With DFT (PBEsol), we obtain for Cd2Zn2Se3Te (space group Cm) (-1.5% biaxial strain in the (001) plane) a cell volume per atom of 26.0 Å^3/atom.
Calculations on AlGaP2 (space group Cm) ((001)-plane biaxial strain: +1.6%) with DFT (PBEsol) yield a static dielectric constant of 11.8.
With HSE06@PBE, we obtain for an atomically thin sheet of GeO (germanous oxide) a computed energy band gap of 3.66 eV.
Calculations on Ta2Li16As8O (space group R-3) with MACE-MPA-0 (machine-learned potential) yield a G_Hill of 23.48 GPa, a Hill-averaged Young's modulus of 58.59 GPa, an elastic stiffness constant C11 of 70.04 GPa, an elastic stiffness constant C12 of 22.33 GPa, an elastic stiffness constant C13 of 21.80 GPa and an elastic stiffness constant C33 of 76.66 GPa.
Calculations on alumotantite (aluminum orthotantalate) (uniaxially strained by +1% along [010]) with DFT (PBE) yield a hole eff. mass (directional harmonic avg.) of 1.464 mₑ.
Calculations on Ga4PAs3 (space group Amm2) with GW (G0W0@PBE) yield a computed energy band gap of 1.56 eV. Measurements on Ga4PAs3 (alloy, F-43m) find a band gap of 1.72 eV (film, photoluminescence).
Calculations on an atomically thin sheet of WS2 (tungsten(IV) sulfide) (biaxial in-plane strain ε = +1%) with DFT (PBEsol) yield an E(ε) − E(0) of 3.091 meV atom⁻¹ and an average in-plane stress σ2D (+ tensile, − compressive) of 1.797 N/m.
Calculations on Ag3LiCl4 (space group C2/m) ((001)-plane biaxial strain: +3%) with DFT (PBE) yield an E(ε) − E(0) of 3.368 meV atom⁻¹ and a half-trace of the in-plane stress tensor (compression negative) of 0.974 GPa.
With DFT (PBE), we obtain for TaSi3C2Ge2 (space group P3m1) (remark: doubtful: it includes the strain energy of another functional's geometry) a ΔHf of 0.12 eV atom⁻¹.
With DFT (PBEsol), we obtain for BaPbSn2O6 (space group Amm2) (+0.5% biaxial strain in the (001) plane) (remark: doubtful) a hole eff. mass (directional harmonic avg.) of 1.406 mₑ.
With DFT (LDA), we obtain for WMoO6 (space group P4mm) (at 4.5 GPa) a cell volume per atom of 13.3 Å^3/atom.
With DFT (PBE), we obtain for PdPtGeSi (space group Pm) a ΔHf of -0.51 eV atom⁻¹.
With SevenNet-0 (machine-learned potential), we obtain for Ba2BiSbS6 (space group C2/m) (remark: without LO-TO splitting) a highest-frequency Γ mode without LO–TO splitting of 308 cm⁻¹.
With rigid-ion Morse (force field), we obtain for SnGeO4 (space group Cmmm) ((001)-plane biaxial strain: +1.5%) an E(ε) − E(0) of 6.841 meV atom⁻¹ and a half-trace of the in-plane stress tensor (compression negative) of 6.696 GPa.
Calculations on MoW3Se3Te5 (space group Pm) (uniaxially strained by -0.8% along [010]) with PBE+D3(BJ) yield a N(E) within ~0.4 eV of EF of 0.301 states/eV per atom, an E(ε) − E(0) of 0.488 meV atom⁻¹ and a tension-positive uniaxial stress of -0.886 GPa.
Calculations on CrSBr (chromium thiobromide) (space group Pmmn) with DFT (r2SCAN) (remark: doubtful: it includes the strain energy of another functional's geometry) yield a ΔHf of -1.12 eV atom⁻¹.
With DFT (PBE), we obtain for Al2CoB6 (space group R-3m) a magnetization M of 0.20 μ_B/atom.
Calculations on Ga3In2AlN6 (space group Cm) (uniaxially strained by +1.5% along [100]) with WC yield a hole eff. mass (directional harmonic avg.) of 0.317 mₑ.
Calculations on SnGeSeTe (space group Pmn21) with HSE06@PBE yield a computed energy band gap of 0.58 eV.
With SevenNet-l3i5 (machine-learned potential), we obtain for SnSiO4 (space group R-3m) a cell volume per atom of 22.8 Å^3/atom.
With DFT (PBEsol), we obtain for N-phase sodium metaniobate a ΔHf of -2.58 eV atom⁻¹. Experimentally, NaNbO3 (Pbcm) has a formation enthalpy of -1315.9 kJ/mol (298 K).
Calculations on PtIrGeSi (space group Pm) with BLYP yield a N(E) within ~0.2 eV of EF of 0.166 states/eV per atom.
Calculations on In2Ga3AsN4 (space group P1) (+2.4% uniaxial strain along [001]) with HSE06@PBE yield a computed energy band gap of 1.08 eV.
With DFT (PBE), we obtain for NbFePb2O6 (space group Amm2) a N(E) within ~0.2 eV of EF of 0.260 states/eV per atom, a spin polarization ratio near the Fermi energy of -59.55 % and a max. atomic spin moment ms of 3.623 μB. When PbFe0.5Nb0.5O3 (alloy, rhombohedral perovskite, R3) is measured, the ordered moment is 2.55 μB (polycrystal, for Fe, 4.2 K, neutron diffraction).
With SevenNet-l3i5 (machine-learned potential), we obtain for BaCaZr2O6 (space group Amm2) a cell volume per atom of 15.1 Å^3/atom.
With DFT (PBEsol), we obtain for 9R elemental lithium an elastic stiffness constant C33 of 29.23 GPa, an elastic stiffness constant C44 of 5.09 GPa and a longitudinal sound velocity vl (polycrystalline) of 5.879 km/s. As measured, Li (Im-3m) has a longitudinal speed of sound of 6030 m/s.
Calculations on CuCaP (space group P63/mmc) ((0001)-plane biaxial strain: +0.75%) with DFT (r2SCAN) yield a unit cell dimension a of 4.044 Å, a c-axis length of 7.860 Å, a D_calc of 4.016 g/cm³, an average nearest-neighbor distance of 2.574 Å, a minimum first-shell distance around Cu of 2.335 Å and a longest Cu–neighbour distance in the first coordination sphere of 2.335 Å. Experiment gives unstrained CuCaP (P63/mmc) a = 4.055 Å (X-ray diffraction).
With DFT (PBEsol), we obtain for cassiterite (tin(IV) oxide) a computed lowest direct bandgap of 0.593 eV. In the lab, it shows a band gap of 3.6 eV (tetragonal).
With PBE+D3, we obtain for B3 magnesium telluride (under 3 GPa pressure) a cell volume per atom of 31.0 Å^3/atom. In experiments on MgTe (P63mc) at ambient pressure, the volume is 32.42 Å³/atom (diffraction).
With DFT (PBEsol), we obtain for Nb2CaBaO6 (space group P4/mmm) a cell volume per atom of 13.1 Å^3/atom.
Calculations on NaCl-type caesium fluoride with GW (G0W0@PBEsol) yield a computed energy band gap of 8.36 eV. In the lab, it shows a band gap of 9.9 eV (rocksalt).
With DFT (PBEsol), we obtain for Al3Ga2P2As3 (space group R3m) a cell volume per atom of 21.8 Å^3/atom.